{"compound": "SrGa2", "space_group": "#191", "system": "keeping the LaGa2 lattice", "method": "DFT-HSE06", "calculated electronic band gap [eV]": 0.00}
{"compound": "Zn3CdSe4", "space_group": "Amm2", "method": "DFT-HSE06", "calculated electronic band gap [eV]": 2.07, "measured": "Zn3CdSe4 (alloy, F-43m): band gap = 2.46 eV (film, 15 K, photoluminescence)"}
{"compound": "TiMoC", "space_group": "R-3m", "method": "HISS", "calculated electronic band gap [eV]": 0.00}
{"compound": "CaInVF6", "space_group": "#149", "system": "uniaxial [0001] strain of -2.25%, laterally clamped", "method": "WC", "remark": "doubtful: the run may have ended in a false, metastable or unconverged electronic or spin state", "calculated electronic band gap [eV]": 0.00}
{"compound": "CsLiWO4", "space_group": "#82", "method": "B3PW91", "calculated electronic band gap [eV]": 6.72}
{"compound": "HfMoSi2C4", "space_group": "#156", "system": "+2% biaxial strain in (0001), no Poisson relaxation", "method": "DFT-HSE06", "calculated electronic band gap [eV]": 0.00}
{"compound": "IrCu", "space_group": "P4/nmm", "method": "MS0", "calculated electronic band gap [eV]": 0.00}
{"compound": "Cd4Zn2Se2Te3S", "space_group": "#1", "system": "-1% biaxial strain parallel to (100)", "method": "TM", "calculated electronic band gap [eV]": 0.93}
{"compound": "TaV3C4", "space_group": "#221", "method": "DFT-r2SCAN", "calculated electronic band gap [eV]": 0.00}
{"compound": "Ti4ZrRh", "space_group": "#123", "method": "AM05", "calculated electronic band gap [eV]": 0.00}
{"compound": "A-type Y2O3", "space_group": "P-3m1", "system": "+2.4% biaxial strain in the (0001) plane, other dimensions held", "method": "DFT-HSE06", "calculated electronic band gap [eV]": 5.55, "measured": "unstrained Y2O3 (cubic, Ia-3): band gap = 5.6 eV"}
{"compound": "monoclinic Ga2O3", "system": "-4.5% biaxial strain in (001), no Poisson relaxation", "method": "HSEsol", "calculated electronic band gap [eV]": 4.72, "measured": "unstrained Ga2O3 (C2/m): band gap = 4.8 eV (approximate)"}